First-principles data

We ran DFT-LDA on rock-salt ZrC and found that its average volume per atom is 12 A^3/atom. As measured, ZrC (Fm-3m) has a volume of 12.98 Å³/atom (298 K, diffraction).

We ran revPBE on Mg2SrSb2 (P-3m1, #164) and found that its calculated band gap is 1.0 eV.

We ran MACE-MPA-0 (machine-learned potential) on Zr2NbCN2 (I4mm, #107) and found that its elastic constant C44 is 99.56 GPa, its Voigt-Reuss-Hill Poisson ratio ν_VRH is 0.282, its polycrystalline longitudinal sound velocity is 7.832 km/s, its polycrystalline transverse sound velocity is 4.317 km/s and its Debye temperature (elastic) is 624.3 K.

When AlInN2 (P3m1, #156) is calculated with PBEsol on HSE06 bands + SOC, the mean mobility of electrons over crystal directions at room temperature is 910.4 cm2/V·s, the electron mobility in the ab plane at room temperature is 874.3 cm2/V·s, the μn (∥ c, T = 300 K) is 982.7 cm2/V·s, the directionally averaged electron mobility in the plane of the applied strain at room temperature is 928.5 cm2/V·s, the electron mobility μe normal to the strain plane at room temperature is 874.3 cm2/V·s and the directionally averaged hole mobility at room temperature is 34.55 cm2/V·s.

We ran DFT (PBE) on L12 Pb3Na (remark: without LO-TO splitting) and found that its ω_max(Γ) is 134 cm-1.

We ran DFT-LDA on zinc-blende SiGe (+1% biaxial strain in the (001) plane) and found that its average volume per atom is 21 A^3/atom.

When w-BN (+0.8% biaxial strain in the (11-20) plane) is calculated with HSE06@PBE, the calculated minimum vertical band gap is 9.904 eV. In the lab, BN (hexagonal (layered), P63/mmc) shows a smallest direct gap of 6.42 eV (film, 300 K, photocurrent excitation spectroscopy).

When InCl (Cmcm, #63) is calculated with DFT-LDA, the mh* (harmonic average over directions) is 0.256 m_0.

When tetragonal BaO2 (I4/mmm) (+1.5% shear strain between [110] and [001]) is calculated with DFT (PBEsol) (remark: without LO-TO splitting), the ω_max(Γ) is 915 cm-1. In the lab, unstrained BaO2 (I4/mmm) shows a highest zone-centre phonon of 843 cm⁻¹ (powder, Raman).

We ran r2SCAN meta-GGA on TaMo2C2N (P-3m1, #164) and found that its elastic constant C33 is 503.7 GPa, its elastic constant C44 is 127.4 GPa, its Drude ħω_p (rms average over x, y and z) is 5.951 eV, its ħω_p,ab is 6.643 eV, its intraband plasma energy for polarisation parallel to the c axis is 4.239 eV and its ρ0λ averaged over transport directions is 7.992 10⁻¹⁶ Ω m².

We ran PBEsol+D3 on beta-H2CdO2 and found that its average volume per atom is 9 A^3/atom. Experiment gives H2CdO2 (Cm) a volume of 9.85 Å³/atom (diffraction).

When KBr (Fm-3m, #225) (on the lattice of KI) is calculated with GW (G₀W₀@PBEsol), the calculated minimum vertical band gap is 6.725 eV. Experiment gives unstrained KBr (rock-salt, Fm-3m) a band gap of 7.5 eV (approximate).

When B20 CoSi (P213) (at 3 GPa) is calculated with DFT (PBEsol), the incompressibility is 256 GPa. Measurements on CoSi (P213) at ambient pressure find a bulk modulus of 207 GPa.

We ran PW91 on zinc-blende InP (F-43m) (at 3 GPa) and found that its electron effective mass is 0.06 m_0. In the lab, InP (zincblende, F-43m) at ambient pressure shows an electron mass of 0.08 m_e (298 K).

When GaInP2 (R-3m, #166) is calculated with DFT (PBEsol), the density of states N(E) averaged over approximately EF ± 0.2 eV is 0.535 states/eV per atom, the Fermi-surface average of vF is 7.067 10⁵ m/s, the Drude ħω_p (rms average over x, y and z) is 7.032 eV, the ħω_p,ab is 6.991 eV, the intraband plasma energy for polarisation parallel to the c axis is 7.114 eV and the ρ0λ averaged over transport directions is 8.758 10⁻¹⁶ Ω m².

We ran DFT-LDA on hcp Ag (P63/mmc, #194) (started as hcp) and found that its density of states N(E) averaged over approximately EF ± 0.2 eV is 0.290 states/eV per atom.